First-principles data

Ca$_{2}$MnO$_{6}$Ti (P4/mmm) by PET-OMat-S (machine-learned potential) (remark: not the ground state) -> volume per atom 11 Å³/atom
Ru3Pt (Immm) by DFT (PBEsol) -> volume per atom 14 Å³/atom
CdCo$_{2}$O$_{3}$ (C2/m), (001) plane strained biaxially by +1% by PET-OMat-S (machine-learned potential) (remark: doubtful) -> volume per atom 11 Å³/atom
N$_{3}$TaTiZr (P-3m1), ordered P-3m1 structure with 0% unlike-atom pairs by PET-MAD-S 1.6 (machine-learned potential) -> volume per atom 11 Å³/atom
YPtBi (F-43m) by DFT-LDA -> volume per atom 24 Å³/atom
InGaAlAs3 (P3m1) by PET-MAD-S 1.6 (machine-learned potential) -> volume per atom 25 Å³/atom
Ag$_{9}$AuInSn (P4mm), -1% axial strain in the [001] direction by PET-OMAD-S (machine-learned potential) -> volume per atom 17 Å³/atom
ordered Mg$_{0.5}$Zn$_{0.5}$O (Pmc2$_{1}$) by PBE+D3(BJ) -> volume per atom 12 Å³/atom
Ag$_{2}$AlCo (Fm-3m) by PET-OMat-S (machine-learned potential) -> volume per atom 15 Å³/atom
zinc germanium nitride (ZnGeN$_{2}$) (R3m) by optB88-vdW -> volume per atom 12 Å³/atom; vs experiment: ZnGeN2 (Pna21): volume = 11.40 Å³/atom (diffraction)
trigonal In4Te2SeS (P3m1) by PET-OMat-S+D3(BJ) (machine-learned potential) -> volume per atom 31 Å³/atom
6H-zinc sulphide, input structure: variant 2 in space group P63mc by PET-OMAD-S (machine-learned potential) -> volume per atom 19 Å³/atom; vs experiment: ZnS (8-layer polytype, P63mc): volume = 19.71 Å³/atom (diffraction)
B13C2 (R-3m), +0.75% biaxial strain in the (10-10) plane by DFT (r2SCAN) -> volume per atom 8 Å³/atom
FeNi$_{4}$Pd$_{2}$Pt (P4mm), +1.5% axial strain in the [001] direction by EAM (force field) -> volume per atom 12 Å³/atom
Al$_{2}$O$_{6}$PbZr (Imm2), (010) plane strained biaxially by -3% by DFT (PBEsol) -> volume per atom 10 Å³/atom
BrCl$_{5}$Cs$_{2}$Tl$_{2}$ (I4mm) by PET-OMAD-S (machine-learned potential) -> volume per atom 35 Å³/atom